Calculated properties

According to DFT-PBEsol, Co2Lu2Cl (P63/mmc) has an E_f of -0.77 eV atom⁻¹.
At the DFT-HSE06 level, V2SrO5 (Pmmn) shows an average volume per atom of 13.5 Å³/atom.
According to r²SCAN+rVV10, Cd4BeTe5 (Imm2) has a crystal density of 5.72 g/cm^3, a formation energy with respect to competing phases of 25 meV atom⁻¹ and an atomization energy per atom of 2.65 eV atom⁻¹.
According to r²SCAN+U, Cu2NiSiO5 (C2/c) has a shear elastic modulus of 39 GPa and a modulus of elasticity of 104 GPa.
At the DFT-r2SCAN level, Zr2CuAs (P21/m) shows an average volume per atom of 18.0 Å³/atom.
At the DFT-r2SCAN level, a B2 AlY(2 1 1) slab shows an E_vac − EF of 3.12 eV.
According to DFT-r2SCAN, rhenium dinitride (ReN2) (P21/c) has a crystal density of 13.26 g/cm^3, a formation energy with respect to competing phases of 87 meV atom⁻¹, an atomization energy per atom of 5.61 eV atom⁻¹ and a total density of states (TDOS) at EF of 0.03 per eV per atom.
Experimentally, SrAl2O4 (P21) has a band gap of 6.5 eV. According to DFT-HSE06, SrAl2O4 (C2) has a calculated direct gap Eg^dir of 6.05 eV.
At the DFT-HSE06 level, Ta2LaNaO7 (I-4m2) shows a calculated E_gap of 3.85 eV.
According to a photovoltaic cell's simulation (drift-diffusion, with HSE06's gap and AMSET on r²SCAN's bands), Cs2MoS4 (Pnma) has a monochromatic cell efficiency η at 405 nm of 58.7 %, a FF (laser, λ = 405 nm) of 88 %, an Isc per watt of incident laser power at 405 nm of 326 mA/W and an open-circuit voltage under 405 nm laser illumination of 2.06 V.
At the the RPA on formation and cohesion (on r²SCAN's orbitals) level, zincblende ruthenium nitride shows an energy of formation from the elements within the RPA of 0.42 eV atom⁻¹ and a RPA atomization energy per atom of 5.25 eV atom⁻¹.
According to r²SCAN+rVV10, a NbCs3Cl8(10-10) slab (P63mc) has a γ_surf of 0.24 J/m^2.